DFT results

1. MoWCdSrO8 [I-4]: DFT-HSE06 calculated smallest direct gap 4.396 eV
2. MgGeN2 [I-42d]: DFT-HSE06 calculated smallest direct gap 3.979 eV; vs experimental value: MgGeN2 (Pna21): band gap = 4.28 eV (film, optical transmittance)
3. RbYIn2I6 [R3]: HISS+SOC calculated smallest direct gap 3.354 eV
4. PbCaSr2Te4 [P2/m], +1.5% uniaxial strain along [001]: WC calculated smallest direct gap 1.992 eV
5. Bi2Br4ICl [Cm]: HSE06+D3 calculated smallest direct gap 3.562 eV
6. BeSeO4 (beryllium selenate) [I-4]: DD-PBE0 calculated smallest direct gap 9.065 eV
7. BaSr3O4 [Pm-3m], at 8 GPa: N12-SX calculated smallest direct gap 3.772 eV
8. Sr4As2ClBr [P2/m], +2% biaxial strain in the (100) plane: DFT-HSE06 calculated smallest direct gap 2.067 eV
9. Cs6OTe2 [P-3m1]: DD-PBE0 calculated smallest direct gap 3.305 eV
10. Li4Cs2Br5Cl [I-42m], at 0.5 GPa: DFT-HSE06 calculated smallest direct gap 5.922 eV
11. AuCa2As [Fm-3m]: DFT-r2SCAN calculated smallest direct gap 0.554 eV
12. ScPO4 (scandium phosphate) [P2_1/c], on the lattice of ScSbO4: DSH calculated smallest direct gap 5.068 eV
13. scheelite lutetium niobate [I4_1/a]: TASK calculated smallest direct gap 4.798 eV
14. PbHf2SiO8 [Cmm2], on the lattice of Hf2SnSiO8: r2SCAN50 calculated smallest direct gap 6.759 eV
15. Zn3CdS4 [Pmm2]: DFT-HSE06 calculated smallest direct gap 2.909 eV; vs experimental value: Cd0.25Zn0.75S (alloy, P63mc): band gap = 3.2 eV (film, optical absorption)
16. Pb3CdSSe3 [Imm2], -1% biaxial strain in the (001) plane: DFT-HSE06 calculated smallest direct gap 1.563 eV